DFT results

IrPdSn₂ intermetallic (Pmc2₁, no. 26) | r²SCAN | average volume per atom 19 Å^3/atom
Mg₅FeRh₆ intermetallic (Immm, no. 71) | r²SCAN | average volume per atom 14 Å^3/atom
TiNb₂C₂ (titanium niobium carbide) (C2/c, no. 15) | r²SCAN | average volume per atom 13 Å^3/atom
MgTiCuIn (P4mm) | r²SCAN | average volume per atom 18 Å^3/atom
CuGa₂O(SeO₃)₃ (Pmna, no. 53) | r²SCAN+U | average volume per atom 13 Å^3/atom [experimental value: volume = 13.09 Å³/atom (173 K, diffraction)]
Ba2CuAu6Si (R-3m) | r²SCAN | average volume per atom 23 Å^3/atom
Sc₂ZrS (scandium zirconium sulfide) (R3m, no. 160) | r²SCAN | average volume per atom 21 Å^3/atom
Fr3Sb5O9 (P31m) | r²SCAN+rVV10 | average volume per atom 26 Å^3/atom
Ba3Rh4In4 (I-43m) | r²SCAN | average volume per atom 26 Å^3/atom
BaAg₂Se₂ (barium silver selenide) (C2/c, no. 15) | r²SCAN+rVV10 | average volume per atom 28 Å^3/atom
C₁₄H₁₄Cl₂N₂O₄Pt (C2/c, no. 15) | r²SCAN+rVV10 | average volume per atom 11 Å^3/atom [experimental value: volume = 10.99 Å³/atom (150 K, diffraction)]
LaCe₃O₄Br₄ (Amm2, no. 38) | r²SCAN+rVV10 | average volume per atom 21 Å^3/atom
La5O4(TeO3)2I3 (C2/m) | r²SCAN | average volume per atom 21 Å^3/atom
titanium disulfate (R3, no. 146) | r²SCAN | average volume per atom 13 Å^3/atom
Zr₂CuGe₄ (zirconium copper germanide) (Cmcm, no. 63) | r²SCAN | average volume per atom 17 Å^3/atom
Fe₃Rh₂Pt intermetallic (P4/mmm, no. 123) | r²SCAN | average volume per atom 13 Å^3/atom
Ca₅La intermetallic (P4/mmm, no. 123) | r²SCAN | average volume per atom 43 Å^3/atom
Zr₄AuZn₃ intermetallic (Pmm2, no. 25) | r²SCAN | average volume per atom 19 Å^3/atom
Ba₃B₂S₆ (C2/m, no. 12) | r²SCAN+rVV10 | average volume per atom 26 Å^3/atom
Zr3Zn11 (Immm) | r²SCAN | average volume per atom 16 Å^3/atom
PdRhTe (palladium rhodium telluride) (Pnma, no. 62) | r²SCAN | average volume per atom 18 Å^3/atom
CsLiNpCl₆ (cesium lithium neptunium chloride) (P-31c, no. 163) | r²SCAN+U | average volume per atom 35 Å^3/atom
C₆H₅Cl₂N (P2₁/c, no. 14) | r²SCAN+rVV10 | average volume per atom 11 Å^3/atom [experimental value: volume = 11.76 Å³/atom (120 K, diffraction)]
HfNb5Mo4 (P4/mmm) | r²SCAN | average volume per atom 17 Å^3/atom
C₁₁H₁₅NO₄ (P2₁, no. 4) | r²SCAN+rVV10 | average volume per atom 9 Å^3/atom
CuC₅N₂H₅I (P-1, no. 2) | r²SCAN+rVV10 | average volume per atom 12 Å^3/atom [experimental value: volume = 12.04 Å³/atom (200 K, diffraction)]
La₄IrPtSe₂ (lanthanum iridium platinum selenide) (P2/m, no. 10) | r²SCAN+rVV10 | average volume per atom 28 Å^3/atom
BaCa2Au2 (Cmc21) | r²SCAN | average volume per atom 32 Å^3/atom
SrCaPtZn intermetallic (Amm2, no. 38) | r²SCAN | average volume per atom 26 Å^3/atom
Nb₉PdAs₇ (niobium palladium arsenide) (P-6, no. 174) | r²SCAN | average volume per atom 17 Å^3/atom [experimental value: volume = 16.84 Å³/atom (295 K, diffraction)]
ZnGa₃Al₄ intermetallic (Imm2, no. 44) | r²SCAN | average volume per atom 17 Å^3/atom
Hf₃Zn₃Al intermetallic (Imm2, no. 44) | r²SCAN | average volume per atom 18 Å^3/atom